HSE06@PBE run on sulfur (P3221) finished: calculated direct gap E_g,dir = 3.665 eV
PBEsol run on YSc4InN6 (P4mm) (remark: doubtful: the gap is so narrow that the bands may be crossed or inverted) finished: calculated direct gap E_g,dir = 0.076 eV
GFN1-xTB (tight binding) run on Mo2SSe7W2 (Pm), +4.5% biaxial (001) strain at constant perpendicular cell length (remark: doubtful: it relaxed to a cell whose proportions differ from the given one's by over 8%) finished: calculated direct gap E_g,dir = 0.922 eV
GLLB-SC run on Hf3N8Si3 (Pm) finished: calculated direct gap E_g,dir = 4.076 eV
HSE03 run on BaH2Te2Ti (Pmm2), under biaxial strain of +0.75% in the (100) plane finished: calculated direct gap E_g,dir = 0.471 eV
GW (G₀W₀@PBE) run on HgTe (P3221) finished: calculated direct gap E_g,dir = 1.196 eV; vs measured: HgTe (F-43m): band gap = 0.0 eV (300 K)
GW (G₀W₀@PBE) run on O4SiZr (I-4m2), -3.6% biaxial (001) strain at constant perpendicular cell length finished: calculated direct gap E_g,dir = 5.302 eV
HSE06 run on PZT 50/50 (P4/mmm), at 7.5 GPa finished: calculated direct gap E_g,dir = 2.819 eV
PBE0@PBE run on tetragonal zinc phosphide, under biaxial strain of -1% in the (100) plane finished: calculated direct gap E_g,dir = 1.621 eV; vs measured: unstrained Zn3P2 (tetragonal, P42/nmc): band gap = 1.5 eV (direct)
PBE0+D3(BJ) run on niobium pentoxide (Pmmn) finished: calculated direct gap E_g,dir = 5.144 eV; vs measured: Nb2O5 (orthorhombic, Pbam): band gap = 3.5 eV
PBEsol run on Ga3O6Sc (Cm) finished: calculated direct gap E_g,dir = 2.797 eV
WC run on lutetium tantalate (P21) finished: calculated direct gap E_g,dir = 3.262 eV
HSEsol run on 2H-gallium phosphide finished: calculated direct gap E_g,dir = 2.015 eV; vs measured: GaP (wurtzite, P63mc): band gap = 2.13 eV (nanostructure, 4 K)
HSE03 run on cubic perovskite potassium niobate, +1.5% shear, axes [001] and [110] finished: calculated direct gap E_g,dir = 3.045 eV
HSE03 run on Cd2HgS2Se (P3m1) finished: calculated direct gap E_g,dir = 0.775 eV
PBEsol run on orthorhombic Ba2SiO4 (Pnma), at 6 GPa finished: calculated direct gap E_g,dir = 5.080 eV